## CoNiSi4 (P4/mmm), (101) surface, 9.2 Å film
MACE-MPA-0 (machine-learned potential) results
surface energy γ: 1.33 J m-2

## cadmium monoantimonide (Pbca), (0 1 0) face, 4.1 Å film
LDA results
surface energy γ: 0.43 J m-2

## Pt$_{2}$CuAl$_{6}$ (I4/mmm), (1 0 0) face, 8.3 Å film
GGA-PBE results
calculated band gap: 0.00 eV

## calcium metavanadate (C2/m), (0 1 0) face, 7.3 Å film
HSEsol results
calculated band gap: 4.41 eV

## PtSn$_{4}$ (Ccce)
PET-OMat-S (machine-learned potential) results
cell volume per atom: 24.8 Å3/atom
experiment: volume = 23.39 Å³/atom (diffraction)

## TiZrPTe$_{2}$, 2D slab
GGA-PBE results
electron work function: 4.96 eV

## V$_{2}$HfTa$_{2}$C$_{5}$ (Immm), (0 1 0) face, 6.6 Å film
GGA-PBE results
remark: doubtful: it includes the strain energy of another functional's geometry
surface energy γ: 1.37 J m-2

## MnP-type nickel monogermanide, (0 1 0) face, 8.7 Å film
r²SCAN results
electronic DOS in a window of about ±0.4 eV centered on the Fermi energy: 0.511 states/eV per atom

## RbSn3 (P63/mmc), (0001) surface, 8.1 Å film
vdW-DF-cx results
remark: doubtful
electronic DOS in a window of about ±0.2 eV centered on the Fermi energy: 0.386 states/eV per atom

## Ti2SiGe (Pmmm), neutral H interstitial, 32-atom cell, from the pure elements
r²SCAN results
remark: doubtful: it includes the strain energy of another functional's geometry
formation enthalpy: 0.83 eV

## Hf$_{2}$ZrSe$_{6}$ (P$\bar{3}$1m), 2D slab, 2 layers
PBE+D3(BJ) results
cleavage energy: 0.45 J m-2

## NbVN$_{2}$ (P$\bar{6}$), neutral niobium on the vanadium site (site 2 of 3), 36-atom cell
r²SCAN+D3(BJ)-ATM results
electronic DOS in a window of about ±0.4 eV centered on the Fermi energy: 0.138 states/eV per atom

## GeSi$_{2}$ (C2/m), (0 0 1) face, 11.5 Å film, hydrogen-capped
GGA-PBE results
E$_{vac}$ − E$_{CBM}$: 3.62 eV

## ordered PdSe$_{1.5}$S$_{0.5}$ (Pc)
LDA results
remark: doubtful: it includes the strain energy of another functional's geometry
enthalpy of formation: -0.28 eV/atom

## ordered In$_{0.25}$Ga$_{0.75}$Se (Cm), 2D slab, 1 layer
HSE06@PBE results
calculated direct band gap: 2.692 eV

## GaAlN2 (P3m1), (11-20) surface, 7.9 Å film
LDA results
ionization potential: 5.98 eV

## ZrSnTe (P4/nmm)
GGA-PBE results
remark: doubtful
electronic DOS in a window of about ±0.2 eV centered on the Fermi energy: 0.217 states/eV per atom

## Ag$_{3}$In (P$\bar{3}$m1)
PET-OMat-S (machine-learned potential) results
cell volume per atom: 19.4 Å3/atom
experiment: Ag3In (Pm-3m): volume = 17.79 Å³/atom (diffraction)

## Au3AsS3 (R3c)
RPBE results
remark: doubtful
electron band mass: 0.34 m0

## AuAg$_{3}$ (Cmmm), neutral interstitial nitrogen, 32-atom cell, Au-rich
SevenNet-l3i5 (machine-learned potential) results
formation enthalpy: 3.39 eV

## HfZrGe$_{2}$O$_{8}$ (Cm)
MACE-MPA-0 (machine-learned potential) results
transverse elastic wave velocity in the polycrystal: 2.119 km/s
Θ$_{D}$ (elastic): 302.1 K

## La$_{2}$BiO$_{2}$ (I4/mmm)
SevenNet-0 (machine-learned potential) results
enthalpy of formation: -2.72 eV/atom

## silicon(IV) oxide (P1), nitrogen replacing oxygen (site 6 of 8), 1 in 16
GGA-PBEsol results
calculated max. energy gap near E$_{F}$: 3.873 eV
calculated energy gap between occupied and unoccupied states: 1.035 eV
experiment: undoped SiO2 (amorphous): band gap = 8.9 eV (approximate)

## ordered In$_{0.75}$Ga$_{0.25}$P (Amm2)
r²SCAN+D3(BJ) results
Hill shear modulus: 38.55 GPa
Young's modulus (Voigt–Reuss–Hill average): 98.85 GPa
Poisson's ratio ν$_{H}$ in the Hill approximation: 0.282
estimated Vickers hardness (empirical correlation): 5.821 GPa
longitudinal wave velocity of the polycrystalline aggregate: 5.225 km/s
transverse elastic wave velocity in the polycrystal: 2.879 km/s

## NaBaGa$_{3}$P$_{4}$ (P$\bar{4}$3m)
LDA results
remark: doubtful
electronic DOS in a window of about ±0.4 eV centered on the Fermi energy: 0.198 states/eV per atom

## ordered PbTe$_{0.5}$Se$_{0.5}$ (P4/mmm)
LDA results
cell volume per atom: 29.6 Å3/atom

## disilicon dinitride oxide (Cmc2$_{1}$), (0 1 0) face, 8.2 Å film
LDA results
ionization potential: 6.77 eV

## titanium disulphide (P6$_{3}$/mmc), 2D slab, 3 layers
r²SCAN results
E$_{vac}$ − E$_{CBM}$: 6.20 eV

## MgAg$_{2}$ (Cmcm), (0 0 1) face, 11.9 Å film
GGA-PBEsol results
electronic DOS in a window of about ±0.2 eV centered on the Fermi energy: 0.342 states/eV per atom

## half-Heusler lithium zinc phosphide, (1 1 0) face, 18.3 Å film
WC results
surface energy γ: 0.78 J m-2

## YAlN$_{2}$ (R3m)
GGA-PBE results
enthalpy of formation: -1.13 eV/atom

## CdZnO2 (P3m1), neutral Cd-on-Zn antisite (site 2 of 2), 32-atom cell
HSE results
calculated max. energy gap near E$_{F}$: 1.223 eV
calculated energy gap between occupied and unoccupied states: 1.223 eV